Task: estimate the EAM (force field) result for Co3Pt2Al3 (space group R-3m).
Answer: B_0 137 GPa

Q: What does rev-vdW-DF2 give for Ce₂GeCl₂ (space group P-3m1) (at 4 GPa)?
A: The unit cell dimension a is 4.205 Å, the lattice parameter c is 8.187 Å, the crystallographic density D_x is 5.614 g/cm^3, the nearest-neighbor distance averaged over all atoms is 2.840 Å, the minimum first-shell coordination distance d_min of Ge is 2.930 Å and the longest center-to-vertex distance in the Ge coordination polyhedron is 2.930 Å.

Q: What does GW (G0W0 from r²SCAN) give for W2Mo2Se3Te5 (space group Cm) (at 8 GPa)?
A: The calculated electronic band gap is 0.71 eV.

Task: estimate the HSE06+D3(BJ) result for C₁₂H₁₂Cl₄AuN₂ (space group P-1) (at 1.5 GPa).
Answer: calculated electronic band gap 0.00 eV

Q: What does HSE06 give for Mo₅WN₃ (space group P3m1)?
A: The formation enthalpy is -0.19 eV/atom.

Task: estimate the MACE-MPA-0 (machine-learned potential) result for RuMnCl₆ (space group C2/m) (remark: doubtful: it includes the strain energy of another functional's geometry).
Answer: formation enthalpy -0.81 eV/atom

Q: What does LDA give for ZrPo (space group P6₃/mmc) (+0.5% strain applied along the [1-100] axis)?
A: The average DOS within approximately ±0.2 eV of the Fermi level is 0.387 states/eV per atom.

Q: What does MS1 give for SrMgHg2In2 (space group P-3m1)?
A: The calculated electronic band gap is 0.00 eV.

Task: estimate the PET-MAD-S 1.6 (machine-learned potential) result for GaAuO₂ (space group P6₃/mmc).
Answer: cell volume per atom 12.0 A^3/atom

Q: What does r2SCAN give for CsRb2CdF5 (space group Immm) (-0.75% biaxial strain in the (100) plane)?
A: The cell volume per atom is 20.7 A^3/atom.

Task: estimate the PBEsol result for MoNi5 (space group Cmmm).
Answer: calculated electronic band gap 0.00 eV

Q: What does rVV10 give for CH7F5N6O2S (space group P-1) (at 1 GPa)?
A: The calculated electronic band gap is 2.52 eV.

Task: estimate the PET-OMat-S (machine-learned potential) result for rock-salt NpTe.
Answer: B_0 59 GPa
As measured, it has a bulk modulus of 62 GPa.

Q: What does MS2 give for WSnO4 (space group Pnna) (+3.6% shear strain between [010] and [001])?
A: The calculated electronic band gap is 1.35 eV.
Experiment gives unstrained WSnO4 (α, orthorhombic, Pnna) a band gap of 1.7 eV.

Q: What does mBEEF give for Mo₅NbN₃ (space group P3m1)?
A: The average DOS within approximately ±0.2 eV of the Fermi level is 0.541 states/eV per atom.

Q: What does r2SCAN give for Rh2RuAl4 (space group R3m) (-1% biaxial strain in the (0001) plane)?
A: The (0001) out-of-plane strain is 0.446 %.